Simulation summary

| compound | case | theory | atomic volume [A^3/atom] | observed |
|---|---|---|---|---|
| tetragonal MoO2 | under 5 GPa | DFT-PBE | 11.3 | MoO2 (P42/mnm) at ambient pressure: volume = 11.02 Å³/atom (diffraction) |